Calculated properties

Task: estimate the rev-vdW-DF2 result for the magnesium lanthanum ruthenium germanide MgLaRu2Ge2 [P4mm].
Answer: E_f -0.5 eV atom⁻¹

Task: estimate the OFR2 result for the cadmium scandium gold silicide CdScAu2Si2 [P-6m2].
Answer: calculated bandgap 0.0 eV

Q: What does PET-OMat-S (machine-learned potential) give for Ge4Si3C [Pm] (-2.4% biaxial strain in the (100) plane)?
A: The E(ε) − E(0) is 12.55 meV per atom and the mean biaxial stress (tension positive) is -4.487 GPa.

Task: estimate the MACE-MPA-0 (machine-learned potential) result for Sr3La4O9 [R3].
Answer: atomic volume 19 A^3/atom

Task: estimate the vdW-DF2 result for the Ta-W-Ru compound Ta2W2Ru [I4/mmm].
Answer: atomic volume 17 A^3/atom

Q: What does PET-OMAD-S (machine-learned potential) give for the barium ruthenium hydride Ba2RuH6 [Fm-3m] (remark: without LO-TO splitting)?
A: The highest Γ-point phonon frequency is 1722 cm-1.

Q: What does DFT (r2SCAN) give for the molybdenum nickel silicide Mo2NiSi2 [P4/mbm]?
A: The calculated bandgap is 0.0 eV.

Q: What does SevenNet-l3i5 (machine-learned potential) give for zinc-blende SiGe [F-43m]?
A: The atomic volume is 22 A^3/atom.

Task: estimate the HISS+SOC result for the Sc-Zr-Zn compound ScZrZn6 [P-6m2] (on the lattice of YZrZn6).
Answer: calculated bandgap 0.0 eV

Task: estimate the r2SCAN+SOC result for GaInNAs [Pmn2_1] (-3% biaxial strain in the (001) plane, other dimensions held).
Answer: average DOS within approximately ±0.2 eV of the Fermi level 0.014 states/eV per atom, E(ε) − E(0) 24.66 meV per atom and mean biaxial stress (tension positive) -7.517 GPa

Q: What does DFT (PBEsol) give for the thallium manganese tin sulfide Tl2MnSnS4 [I-42m]?
A: The electron effective mass m* is 0.37 m_0.

Task: estimate the DFT (PBEsol) result for KMg3ZnPAs2 [Pmm2] (remark: doubtful).
Answer: mean clamped-ion dielectric constant 8.598 and direction-averaged n(0) 2.932

Q: What does DFT (PBEsol) give for Fr3CsBr4F4 [Amm2]?
A: The shear modulus (VRH average) is 7.49 GPa, the Hill Young's modulus EH is 19.90 GPa, the Hill-averaged Poisson ratio is 0.328, the longitudinal wave velocity of the polycrystalline aggregate is 2.349 km s⁻¹ and the shear sound speed (polycrystalline) is 1.189 km s⁻¹.

Q: What does hybrid DFT (HSE06) give for Nb3Rh [Pm-3n] (+2% biaxial strain in the (111) plane)?
A: The average DOS within approximately ±0.2 eV of the Fermi level is 0.408 states/eV per atom, the E(ε) − E(0) is 12.90 meV per atom and the mean biaxial stress (tension positive) is 6.082 GPa.

Q: What does DFT (PBEsol) give for Nb2AsP [R3m] (on the lattice of Hf2AsP)?
A: The ⟨dNN⟩ is 2.577 Å and the avg. NN distance at the Nb site (6 neighbors) is 2.643 Å.

Q: What does DFT (PBEsol) give for AlB2-type CrB2 [P6/mmm]?
A: The average DOS within approximately ±0.2 eV of the Fermi level is 0.853 states/eV per atom, the average Fermi velocity is 2.690 10⁵ m/s, the DOS spin polarization near EF is 57.39 % and the maximum site-projected spin moment is 0.596 Bohr magnetons.
Experiment gives it an ordered moment of 0.5 μB (hexagonal C32 (AlB2-type), single crystal, for Cr, neutron scattering).